CoErSb (F-43m, cubic) was studied in r²SCAN, where its B_0 equals 89 GPa.
hexagonal Laves phase Os2Pr was studied in r²SCAN, where its B_0 equals 193 GPa.
Within PBEsol, Y2NiRh (Fm-3m) is found to have a B_0 of 107 GPa.
Within r²SCAN, LuCuTe2 (P3m1) is found to have a B_0 of 56 GPa.
CsSH (I4/m) was studied in r²SCAN, where its B_0 equals 16 GPa.
Within r²SCAN, AlCuLiMn (F-43m, cubic) is found to have a B_0 of 92 GPa.
S2SiZn2 (R3m, rhombohedral) was studied in r²SCAN, where its B_0 equals 80 GPa.
Cd2MgNi4Sn (P4/mmm, tetragonal) was studied in PBEsol, where its B_0 equals 132 GPa.
Within r²SCAN, Ir2LiPdRu2 (P4/mmm, tetragonal) is found to have a B_0 of 126 GPa.
Within r²SCAN+rVV10, GeTe3 (P4/mmm, tetragonal) is found to have a B_0 of 55 GPa.
Within r²SCAN, CaV6O16 (Pm) is found to have a B_0 of 55 GPa.
SnGeTe2 (P2/m) was studied in r²SCAN, where its B_0 equals 19 GPa.
Within r²SCAN, B2Ru2Th (Fddd, orthorhombic) is found to have a B_0 of 203 GPa.
La3Ni3Si7 (Amm2, orthorhombic) was studied in r²SCAN, where its B_0 equals 115 GPa.
Sc3Nb4C3N4 (R-3m) was studied in PBEsol, where its B_0 equals 271 GPa.
GaAl4Sb5 (I-4) was studied in r²SCAN, where its B_0 equals 55 GPa.
In the lab, CoZr2 (I4/mcm) shows a bulk modulus of 100 GPa (tetragonal CuAl2-type, 303 K, high-pressure synchrotron XRD). CoZr2 (I4/mcm, tetragonal) was studied in r²SCAN, where its B_0 equals 108 GPa.
FO4Tm3 (R-3m, rhombohedral) was studied in PBEsol, where its B_0 equals 159 GPa.
Li2RhIr (P-6m2) was studied in r²SCAN+rVV10, where its B_0 equals 141 GPa.
Within r²SCAN, KNa3Ta2W2O12 (R-3m) is found to have a B_0 of 165 GPa.
Within r²SCAN, AcCdOP (P4/nmm, tetragonal) is found to have a B_0 of 69 GPa.
Within r²SCAN, Al6Ni5O14 (Pmma, orthorhombic) is found to have a B_0 of 208 GPa.
Within r²SCAN, BGe3Hf5 (P6_3/mcm, hexagonal) is found to have a B_0 of 148 GPa.
Mg5Pd5Sb (Pmm2, orthorhombic) was studied in r²SCAN+rVV10, where its B_0 equals 98 GPa.
NbO5V (P4/nmm, tetragonal) was studied in r²SCAN, where its B_0 equals 73 GPa.
Within r²SCAN, CoNi4Si8Zn2 (C2/m, monoclinic) (spin-paired calculation) is found to have a B_0 of 163 GPa.
Cu26O16Sr3 (R32, rhombohedral) was studied in r²SCAN+U, where its B_0 equals 71 GPa.
Within r²SCAN, Hf2MgN3 (P6_3/mmc, hexagonal) is found to have a B_0 of 212 GPa.
Within r²SCAN+rVV10, AgIr3Rh2Sb4Te8 (P-3, trigonal) is found to have a B_0 of 111 GPa.
Mg2IrTcO6 (R3) was studied in r²SCAN, where its B_0 equals 207 GPa.
Within PBEsol, Mg2Ni4SbSn (P4/mmm, tetragonal) is found to have a B_0 of 130 GPa.
Mg3N16Zr12 (R-3m, rhombohedral) was studied in r²SCAN, where its B_0 equals 190 GPa.